Task: estimate the vdW-DF-C09 result for triclinic PBr2 [P-1].
Answer: ΔHf -0.64 eV atom⁻¹

Task: estimate the PET-MAD-S 1.6+D3(BJ) (machine-learned potential) result for rhombohedral Ag2TiCl6 [R-3].
Answer: K0 23 GPa

Task: estimate the PET-MAD-S 1.6 (machine-learned potential) result for MnP-type PdSn (-1.6% uniaxial strain along [010]).
Answer: volume 19.5 Å3/atom
Experimentally, unstrained PdSn (Pnma) has a volume of 18.74 Å³/atom (diffraction).

Task: estimate the DFT-PBEsol result for Fe3Pt4Si [I4/mmm].
Answer: density 15.05 g/cm³, mean distance to the closest neighbouring atom 2.639 angstrom, lattice constant a 3.831 angstrom, c 14.67 angstrom and mean bond length between the Pt site and its 14 nearest neighbours 2.813 angstrom

Q: What does DFT-r2SCAN give for LuHfZr2N4 [P2/m]?
A: The lowest zone-center optical phonon frequency (negative if imaginary) is 119.7 1/cm.

Q: What does DFT (LDA) give for monoclinic C6H3Br3 [C2/c]?
A: The theoretical direct band gap is 3.333 eV.

Task: estimate the DFT-r2SCAN result for trigonal Pb3Mg3SSe5 [P3m1].
Answer: theoretical direct band gap 1.342 eV

Q: What does M05-2X give for tetragonal Ac2CrAlO6 [P4/mmm] (remark: not the ground state)?
A: The theoretical band gap is 8.42 eV.

Task: estimate the BEEF-vdW result for monoclinic NiCuAl4 [C2/m].
Answer: electronic DOS in a window of about ±0.2 eV centered on the Fermi energy 0.413 states/eV per atom

Q: What does DFT-HSE06 give for orthorhombic VNi [Pmma]?
A: The theoretical band gap is 0.00 eV.

Q: What does DFT-r2SCAN give for orthorhombic VCu5 [Cmmm] (on the lattice of VIr5)?
A: The magnetic moment per atom is 0.49 μB per atom.

Task: estimate the DFT-r2SCAN result for α-cadmium diphosphide (at 1 GPa).
Answer: volume 23.0 Å3/atom
As measured, CdP2 (Pna21) at ambient pressure has a volume of 23.07 Å³/atom (diffraction).

Q: What does GW (G₀W₀@PBEsol) give for cubic potassium hexachlorostannate(IV) (+2% biaxial strain in the (001) plane)?
A: The theoretical direct band gap is 4.933 eV.

Task: estimate the DFT-PBEsol result for orthorhombic Ti2Rh2Co2ZnAl [Imma].
Answer: electronic DOS in a window of about ±0.4 eV centered on the Fermi energy 0.575 states/eV per atom, arithmetic mean of the Voigt and Reuss shear moduli 76.27 GPa, E_VRH 203.9 GPa, maximum phonon frequency at Γ (simulation cell) 392.9 1/cm, energy relative to the ordered P-4m2 structure -12.07 meV atom⁻¹ and ν_VRH 0.337

Q: What does DFT-PBEsol give for orthorhombic In4GaScP6 [Pmm2]?
A: The harmonic average of the effective mass of holes over crystal directions is 0.316 m_0.

Task: estimate the MACE-MPA-0 (machine-learned potential) result for Ni3Ir4 [I4/mmm] (remark: without LO-TO splitting).
Answer: highest optical phonon frequency at Γ 235 1/cm